Simulation summary

zinc-blende Sn0.5Ge0.5
functional: DFT (PBEsol)
density: 5.565 g/cm³
mean distance to the nearest neighbour: 2.647 Å
lattice constant a: 6.113 Å
shortest distance from Sn to another atom: 2.647 Å

ZrHfSiO6 (space group P2), pressurized to 2 GPa
functional: DFT (PBEsol)
remark: doubtful
hole mass (harmonic mean over directions): 2.463 m_e

ordered Hf0.5Zr0.5O2 (space group Pban)
functional: HSE06@PBE
calculated smallest direct gap: 6.350 eV

ScAsSe2Te, free-standing 2D crystal
functional: DFT (r2SCAN)
remark: doubtful
electron affinity: 5.29 eV

CdZn3Se4 (space group P3m1)
functional: PET-MAD-S 1.6 (machine-learned potential)
shear modulus (Hill average): 24.29 GPa
Young's modulus (Hill average): 63.73 GPa
elastic constant C11: 88.97 GPa
elastic constant C12: 40.84 GPa
elastic constant C13: 34.51 GPa
elastic constant C33: 111.5 GPa

NbAs (space group I41md), biaxially strained by -1% in the (001) plane
functional: WC
volume: 17.2 Å³ per atom
experiment: unstrained NbAs (I41md): volume = 17.39 Å³/atom (diffraction)

BaLaC12 (space group P4/mmm)
functional: DFT (LDA)
density of states within about 0.4 eV of the Fermi level: 0.692 states/eV per atom

Ni (space group Fm-3m)
functional: PW91
density of states within about 0.2 eV of the Fermi level: 1.616 states/eV per atom
mean Fermi velocity: 2.895 10⁵ m/s
spin polarisation near the Fermi level: -78.98 %
largest spin moment on one atom: 0.633 μB
experiment: ordered moment = 0.6 μB (fcc, for Ni, 0 K, neutron diffraction)

Ba2RuSnO6 (space group P4/mmm)
functional: SCAN
remark: doubtful: the run may have ended in a false, metastable or unconverged electronic or spin state
density of states within about 0.2 eV of the Fermi level: 0.571 states/eV per atom
largest spin moment on one atom: 0.000 μB

Co6HfZr2Si6 (space group C2/m), (001)-plane biaxial strain: +1.6%, cell clamped out of plane
functional: CHGNet 0.3.0 (machine-learned potential)
energy relative to the unstrained cell: 7.807 meV/atom
mean in-plane stress, positive in tension: 5.584 GPa

NiS (space group Fm-3m)
functional: BLYP
volume: 14.3 Å³ per atom
experiment: NiS (R3m): volume = 14.02 Å³/atom (diffraction)

ordered MoSe1.25Te0.75 (space group P3m1)
functional: HSE06@PBE
calculated smallest direct gap: 1.130 eV

MgZn2O3 (space group Cm), biaxially strained by +3.6% in the (100) plane
functional: MACE-MPA-0 (machine-learned potential)
energy relative to the unstrained cell: 16.43 meV/atom
mean in-plane stress, positive in tension: 5.821 GPa

CdF2, free-standing 2D crystal, isotropic in-plane strain of +1%
functional: hybrid DFT (HSE06)
electron affinity: 4.37 eV

CoBr2 (space group P-3m1)
functional: DFT (PBE)
magnetic moment: 0.99 μB per atom

Mn11Fe12C6 (space group Fm-3m)
functional: DFT (PBE)
magnetic moment: 1.04 μB per atom